DFT results

Formula  Space group  experiment  Theory  r2SCAN electronic dielectric constant
M'-TaYO4  -  -  r²SCAN  4.30
rhombohedral TaCu3Te3S  R3m, No. 160  -  r²SCAN  8.18
monoclinic ZnMg2S3  Cc, No. 9  -  r²SCAN  4.25
elpasolite InKCs2F6  -  -  r²SCAN  2.19
In3AlO6  R-3  -  r²SCAN  3.99
alpha-GeTe  R3m, No. 160  electronic permittivity 36 (295 K)  r²SCAN  38.92
zinc-blende BeS  -  -  r²SCAN  4.93
tetragonal Ca2Sr2Sb2O  I4/mmm, No. 139  -  r²SCAN  7.37
monoclinic AgAcSe2  P2_1/c, No. 14  -  r²SCAN  7.59
ilmenite NaBiO3  R-3  -  r²SCAN  4.01
trigonal Nb4Ra5O15  P-3m1, No. 164  -  r²SCAN  4.61
Sc2GeO5  Amm2  -  r²SCAN  3.97
orthorhombic Cu2SrGeSe4  Ama2, No. 40  -  r²SCAN  8.29
BaTiO3  Amm2  BaTiO3 (tetragonal perovskite, P4mm): electronic permittivity 5.3 (single crystal, ellipsometry)  r²SCAN  5.29
rhombohedral ordered MgTe0.25S0.75  R3m, No. 160  -  r²SCAN  4.18
rhombohedral LuTlS2  R-3m, No. 166  -  r²SCAN  6.84